{"formula": "Mg3ZnS3Te", "sg": "Pm", "xc": "LDA", "hole mass (harmonic mean over directions) [m_e]": 0.370}
{"formula": "Nb4InZnC2", "sg": "P-6m2, No. 187", "xc": "BEEF-vdW", "volume [Å³/atom]": 15.4}
{"formula": "LaCo2NiCu2", "sg": "Cccm, No. 66", "xc": "WC", "net moment [μB/atom]": 0.44}
{"formula": "As2Se3 (arsenic triselenide)", "sg": "P-3m1, No. 164", "case": "P = 4 GPa", "xc": "PBEsol+D3", "volume [Å³/atom]": 21.6, "expt.": "As2Se3 (P21/c) at ambient pressure: volume = 25.62 Å³/atom (diffraction)"}